| Crystal | Space group | Case | Functional | Remark | Result | experiment |
|---|---|---|---|---|---|---|
| hexagonal ordered PdSe0.5Te0.5 | P-6m2 | biaxially strained by -1% in the (11-20) plane | DFT-PBE | - | V/N 20.3 Å³ per atom | - |
| tetragonal Sn3ZnO4 | P4mm | - | DFT (LDA) | - | V/N 16.3 Å³ per atom | - |
| rhombohedral perovskite cesium germanium triiodide | - | - | GW (G0W0@PBE) | - | computed bandgap energy 0.75 eV | band gap 1.63 eV |
| hexagonal MoHfN2 | P-6m2 | - | DFT-PBEsol | - | density of states N(E) averaged over approximately E_F ± 0.2 eV 0.617 states/eV per atom; average v_F 2.836 10⁵ m/s | - |
| half-Heusler titanium cobalt antimonide | - | biaxially strained by -1% in the (111) plane | LAK | - | V/N 17.1 Å³ per atom | - |
| Cd3SnSe4 | Cmmm | - | PET-OMat-S (machine-learned potential) | without LO-TO splitting | maximum zone-center phonon frequency (no LO-TO splitting) 137 cm⁻¹ | - |
| ZrTi3O8 | P-4m2 | -2.4% biaxial strain in the (110) plane | rev-vdW-DF2 | doubtful | harmonic mean of the directional hole effective masses 1.842 m₀ | - |
| PdNiZn2 | Pmmm | +1.2% shear strain between [100] and [001] | DFT-PBE | - | lowest Γ-point phonon frequency excluding acoustic modes (imaginary reported as negative) 124.6 cm⁻¹ | - |
| SiGeO4 | Cmmm | -0.75% biaxial strain in the (001) plane | DFT-PBEsol | - | energy difference ΔE with respect to the unstrained lattice 1.589 meV atom⁻¹; mean in-plane stress σ_∥ (positive = tensile) -3.501 GPa | - |
| hexagonal ordered W0.5Mo0.5Sb | P-6m2 | - | MACE-MPA-0 (machine-learned potential) | - | V/N 19.6 Å³ per atom | - |
| tetragonal ordered MgS0.5Se0.5 | P-4m2 | ε_[001] = -1.6%, uniaxial | GW (G0W0@PBE) | - | computed bandgap energy 4.31 eV | - |
| tetragonal Zn2CdS2Se | I-4m2 | ε_[100] = +1%, uniaxial | DFT-PBEsol | - | lowest Γ-point phonon frequency excluding acoustic modes (imaginary reported as negative) 60.06 cm⁻¹ | - |
| InGaBi2 | P-4m2 | on the lattice of InGaSb2 | DFT-PBEsol | - | average nearest-neighbour interatomic distance 2.707 Å; avg. NN distance at the Bi site (4 neighbors) 2.739 Å | - |
| BaFe2ZrO6 | P4/mmm | - | revTPSS | doubtful: it includes the strain energy of another functional's geometry | formation energy -1.99 eV atom⁻¹ | - |
| monoclinic potassium hexabromostannate | - | - | DFT-PBE | - | shortest Sn nearest-neighbor distance 2.649 Å | - |
| 2H-copper gallium oxide | P6_3/mmc | - | WC | - | m_e* 0.47 m₀ | - |
| AlScO3 | P3m1 | - | DFT-PBE | - | computed direct gap E_g,dir 3.582 eV | - |
| cubic cesium lithium lanthanum bromide | Fm-3m | in the Cs2LiLaCl6 lattice | SevenNet-0 (machine-learned potential) | without LO-TO splitting | maximum zone-center phonon frequency (no LO-TO splitting) 279 cm⁻¹ | - |
| tetragonal Cu2AgNi | P4/mmm | - | EAM (force field) | - | Voigt–Reuss–Hill shear modulus 23.34 GPa; Hill-averaged Young's modulus 65.47 GPa; elastic constant C11 127.1 GPa; elastic constant C12 98.89 GPa; elastic constant C13 108.6 GPa; elastic constant C33 121.9 GPa | - |
| Si3Ge2Sn | P3m1 | - | revPBE+SOC | - | formation energy 0.11 eV atom⁻¹ | - |
| rhombohedral Pb3BiRb2 | R-3m | - | DFT-r2SCAN | - | V/N 37.1 Å³ per atom | - |
| orthorhombic ordered Hf0.5Ti0.5Si | Pmc2_1 | biaxially strained by +3% in the (001) plane | DFT (LDA) | - | a-axis length 3.775 Å; length of lattice vector b 10.40 Å; c lattice constant 6.469 Å; crystallographic density D_x 7.387 g cm⁻³; average nearest-neighbour interatomic distance 2.546 Å; shortest center-to-vertex distance in the Hf coordination polyhedron 2.645 Å | - |
| tetragonal CdTi2Si | I4/mmm | - | DFT-PBEsol | - | crystallographic density D_x 6.171 g cm⁻³; average nearest-neighbour interatomic distance 2.741 Å; a-axis length 8.014 Å; c lattice constant 7.919 Å | - |
| tetragonal ordered Ge0.5Si0.5S2 | I-4 | ε_[110] = +3.6%, uniaxial | WC | - | V/N 23.1 Å³ per atom | - |